First-principles data

With HSE06, we obtain for Na2SbInTe4 in P2/m a computed energy gap of 0.23 eV.

Calculations on Cu3RhHf2 in P4mm (at 8 GPa) with vdW-DF3-opt1 yield a computed energy gap of 0.00 eV.

Calculations on TaGdO4 in P2/c (-1% biaxial strain in the (001) plane) with r2SCAN0 yield a mean atomic volume of 12.3 Å3/atom. When unstrained TaGdO4 (P2/c) is measured, the volume is 12.61 Å³/atom (diffraction).

Calculations on VNb3C2Si2 in Pm with SevenNet-l3i5 (machine-learned potential) yield a bulk elastic modulus of 172 GPa.

With SG4, we obtain for Zn4Rh2ScLa5 in I4mm a DOS within ~0.4 eV of EF of 0.881 states/eV per atom.

With HSE06, we obtain for AlAuZr in P6_3/mmc (+1.5% uniaxial strain along [11-20]) (remark: without LO-TO splitting) a highest phonon wavenumber at q = 0 (without LO–TO splitting) of 330 1/cm.

Calculations on Cr3V5 in R32 with PBEsol yield a bulk elastic modulus of 222 GPa.

Calculations on Cd2MnTe3 in P63mc with r2SCAN (remark: not the ground state) yield a computed energy gap of 1.09 eV.

With GLLB-SC, we obtain for Y2CN2O2 in P-3m1 (+3% biaxial strain in the (0001) plane, other dimensions held) a computed energy gap of 7.00 eV.

With r2SCAN+D3(BJ), we obtain for Al3Cu2 in P-3m1 a DOS within ~0.2 eV of EF of 0.210 states/eV per atom.

Calculations on Cu2TlKCl4 in I222 with PBEsol yield a conduction-band effective mass of 5.44 m0.

Calculations on GaB2N3 in P3m1 with MACE-MPA-0 (machine-learned potential) yield a mean atomic volume of 7.6 Å3/atom.

Calculations on elpasolite CuKCs2F6 with WC yield a mean atomic volume of 17.3 Å3/atom.

With MS1, we obtain for Cu3V in Pm-3m a heat of formation of 0.12 eV/atom.

Calculations on ceria (CeO2) in Fm-3m (-2.4% biaxial strain in the (001) plane) with optB86b-vdW+U yield a strain energy Es of 20.97 meV per atom and an average in-plane normal stress (+ tensile, − compressive) of -10.12 GPa.

Calculations on GaSc3N in Pm-3m with PBEsol yield a mean atomic volume of 16.3 Å3/atom.